Simulation summary

HSE03 run on half-Heusler TaFeSb (F-43m) finished: calculated lowest direct band-gap energy E_dir = 2.262 eV
GW (G0W0 from PBE) run on wurtzite aluminium antimonide, +2.4% biaxial strain in the (11-20) plane finished: calculated lowest direct band-gap energy E_dir = 1.301 eV [measured: unstrained AlSb (phase not stated): smallest direct gap = 2.3 eV (0 K, at zone centre)]
HSE06@PBE run on H2CdSnO4 (Pm, No. 6) finished: calculated lowest direct band-gap energy E_dir = 2.733 eV
PBE0@PBE run on Mg3H4O5 (P-3m1, No. 164), -2% uniaxial strain along [1-100] finished: calculated lowest direct band-gap energy E_dir = 6.819 eV
PBE0@PBE run on silicon(IV) oxide (SiO2) (P6422, No. 181), -3.6% biaxial strain in the (11-20) plane, other dimensions held finished: calculated lowest direct band-gap energy E_dir = 8.632 eV [measured: unstrained SiO2 (P42/mnm): optical gap = 8.75 eV (single crystal, 290 K, optical absorption threshold)]
PBEsol0 run on barium zirconium titanium oxide (Ba2ZrTiO6) (P4/mmm, No. 123) finished: calculated lowest direct band-gap energy E_dir = 4.154 eV
optB88-vdW run on Zn6SSe3Te2 (P3m1, No. 156), at 4.5 GPa finished: calculated lowest direct band-gap energy E_dir = 0.532 eV
r2SCAN+D4 run on cristobalite-type boron orthophosphate (I-4, No. 82), +1% uniaxial strain along [100], other dimensions held finished: calculated lowest direct band-gap energy E_dir = 8.497 eV
LDA run on BiSbSeTe2 (Cm) finished: calculated lowest direct band-gap energy E_dir = 0.167 eV
r²SCAN run on magnesium cadmium zinc selenide (MgCdZnSe3) (P3m1, No. 156) finished: calculated lowest direct band-gap energy E_dir = 1.637 eV
GGA-PBEsol run on barium hafnium zirconium oxide (Ba3Hf2ZrO9) (P-3m1, No. 164) finished: calculated lowest direct band-gap energy E_dir = 3.545 eV
LDA (VWN) run on Li6PBi (P-6m2), +0.75% biaxial strain in the (0001) plane finished: calculated lowest direct band-gap energy E_dir = 1.059 eV
PW91 run on CdHgC2O6 (R-3, No. 148), +1.5% biaxial strain in the (0001) plane finished: calculated lowest direct band-gap energy E_dir = 2.511 eV
r²SCAN run on tantalum niobium oxide (Ta3NbO10) (Pmm2, No. 25), +4.5% uniaxial strain along [001] finished: calculated lowest direct band-gap energy E_dir = 3.062 eV
GW (G0W0 from PBE) run on B3 beryllium telluride finished: calculated lowest direct band-gap energy E_dir = 4.676 eV [measured: smallest direct gap = 4.1 eV (zinc blende, 300 K, optical reflection)]
GGA-PBE run on Cd2SeS, two-dimensional structure finished: calculated lowest direct band-gap energy E_dir = 1.687 eV
HSE06@PBE run on sodium lithium niobium oxide (NaLiNb2O6) (R3, No. 146) finished: calculated lowest direct band-gap energy E_dir = 6.051 eV
HSE06@PBE run on lanthanum potassium oxide (LaKO2) (P63/mmc, No. 194), at 0.5 GPa finished: calculated lowest direct band-gap energy E_dir = 2.772 eV
AM05 run on lithium sodium bromide (LiNaBr2) (P4/mmm, No. 123) finished: calculated lowest direct band-gap energy E_dir = 3.372 eV
r2SCAN+D3(BJ) run on indium gallium aluminum selenide (InGa5Al2Se8) (P3m1, No. 156), +3% biaxial strain in the (0001) plane finished: calculated lowest direct band-gap energy E_dir = 0.689 eV
vdW-DF-cx run on zinc silicon nitride (ZnSiN2) (R3m, No. 160), +1.5% biaxial strain in the (10-10) plane finished: calculated lowest direct band-gap energy E_dir = 0.589 eV
GW (G0W0 from PBE) run on 2H-copper indium oxide (P63/mmc, No. 194), -3.6% biaxial strain in the (0001) plane, other dimensions held finished: calculated lowest direct band-gap energy E_dir = 2.228 eV
rev-vdW-DF2 run on Ge2Bi2Te5 (R3m), -1.5% uniaxial strain along [1-100], other dimensions held (remark: doubtful: the gap is so narrow that the bands may be crossed or inverted) finished: calculated lowest direct band-gap energy E_dir = 0.354 eV
HSE06@PBE run on antimony(III) bromide (SbBr3) (C2/m, No. 12) finished: calculated lowest direct band-gap energy E_dir = 2.861 eV
HSE06@PBE run on SnSiO4 (Cmmm, No. 65), +1% uniaxial strain along [001] finished: calculated lowest direct band-gap energy E_dir = 3.612 eV
PBE0@PBE run on SnGe2SiO8 (Immm, No. 71) finished: calculated lowest direct band-gap energy E_dir = 4.553 eV
GW (G0W0 from PBE) run on MoAsBr (R3m, No. 160), at 0.5 GPa finished: calculated lowest direct band-gap energy E_dir = 1.163 eV
WC run on lead hafnium titanium oxide (Pb2HfTiO6) (P4/mmm, No. 123), at 8 GPa finished: calculated lowest direct band-gap energy E_dir = 1.623 eV
GGA-PBEsol run on cesium magnesium bismuth hydride (CsMgBiH6) (P3m1, No. 156) finished: calculated lowest direct band-gap energy E_dir = 2.842 eV
PBEsol+U run on rhombohedral BaTiO3 (R3m), -2% uniaxial strain along [0001] finished: calculated lowest direct band-gap energy E_dir = 3.094 eV [measured: unstrained BaTiO3 (tetragonal, P4mm): smallest direct gap = 3.05 eV (single crystal, 298 K, from k^2 extrapolation, optical absorption edge)]
vdW-DF-cx run on magnesium beryllium arsenide (MgBe2As2) (P-3m1, No. 164) finished: calculated lowest direct band-gap energy E_dir = 2.606 eV
LDA run on WSSe (P-3m1, No. 164) finished: calculated lowest direct band-gap energy E_dir = 1.694 eV [measured: WSSe (alloy, P63/mmc): optical gap = 1.77 eV (1 layer, micro-photoluminescence peak)]